Pd-Au-Zn compound Pd2AuZn, (110)-oriented film, around 9 Å in thickness by r²SCAN → electron work function 5.01 eV
Bi2AsTe [R-3m, no. 166], (10-10) facet, film thickness 5.2 Å by r²SCAN (remark: doubtful) → electron work function 4.02 eV
Sn-Au compound SnAu, (110)-oriented film, ca. 15 Å thick, outermost tin exchanged for indium by HLE17 (remark: doubtful) → electron work function 4.79 eV
Sc-Ag-Zn compound ScAgZn2 [Fm-3m, no. 225], (110) facet, film thickness 9.0 Å by r²SCAN+SOC → electron work function 3.94 eV
Ce-Ru-Sn compound CeRuSn [C2/m, no. 12], (010) facet, film thickness 9.5 Å by r²SCAN → electron work function 3.78 eV
Au-Al compound AuAl [I4/mcm, no. 140], (101) facet, film thickness 10.5 Å by r²SCAN → electron work function 4.19 eV
Ti-Fe-Rh compound TiFe2Rh [F-43m, no. 216], (110) facet, film thickness 4.2 Å by SCAN+rVV10 (remark: doubtful) → electron work function 4.46 eV
V2CoNi2Si4 [P3m1], (11-20) surface, 5.6 Å film by r²SCAN (remark: doubtful) → electron work function 4.41 eV
CaAuCuGe2 [I-4m2], (100) surface, 6.3 Å film by HSE03 → electron work function 4.07 eV
In2GeSTe2 [I4mm, no. 107], (110) facet, film thickness 11.8 Å by PBEsol → electron work function 4.23 eV
ScSe5 (scandium selenide) [Cmcm, no. 63], atomically thin sheet, layer count 2 by LDA (remark: doubtful) → electron work function 5.72 eV
Pt-Au-Zn compound Pt3AuZn4 [P4/mmm, no. 123], (110) facet, film thickness 10.1 Å by r²SCAN → electron work function 4.76 eV
Ta2NbP3 (tantalum niobium phosphide), (10-10)-oriented film, ~10 Å slab cut parallel to {11-20} of the hexagonal parent structure, with Ti occupying the outermost Ta sites by optB88-vdW → electron work function 4.23 eV
V-Cr-Mn compound VCr2Mn [I4/mmm, no. 139], (100) facet, film thickness 10.0 Å by r²SCAN → electron work function 4.86 eV
Co2ZnSi (cobalt zinc silicide) [P4/mmm, no. 123], (110) facet, film thickness 11.4 Å by r²SCAN → electron work function 4.90 eV
Hf3RhCo2 [Cmmm], (010) surface, 13.4 Å film by r²SCAN → electron work function 3.88 eV
In3Se4 (indium selenide), neutral vacancy on the In sublattice (V_In) (6-fold site) in a sheet, supercell of 28 atoms by rev-vdW-DF2 (remark: doubtful) → electron work function 5.84 eV
Y-Au-Ag compound Y2AuAg3 [P4mm, no. 99], (110) facet, film thickness 10.4 Å by HSE06 → electron work function 3.61 eV
TiTe2 (titanium telluride) [R-3m, no. 166], atomically thin sheet, layer count 4 by mBEEF → electron work function 5.13 eV; vs experimental value: TiTe2 (1T-CdI2 type, P-3m1): work function = 5.5 eV ((001) face, very-low-energy electron diffraction)
Ag-In-Sn compound Ag8In2Sn [C2/m, no. 12], (110) facet, film thickness 8.1 Å by r²SCAN+D3(BJ) → electron work function 4.13 eV
ScPtSn, (10-10) film, about 8 Å thick by r²SCAN → electron work function 4.73 eV
Mo-Ir-Co compound Mo2IrCo [P4/mmm, no. 123], (110) facet, film thickness 7.6 Å by HSE06 → electron work function 4.56 eV
Co-Sn compound CoSn, (10-10)-oriented film, ca. 10 Å thick, outermost tin exchanged for lead by HSE06 (remark: doubtful: the result may owe much to the strain of another method's geometry) → electron work function 4.21 eV
BaNiGe2 (barium nickel germanide) [R-3m, no. 166], (11-20) facet, film thickness 6.1 Å by r²SCAN → electron work function 3.00 eV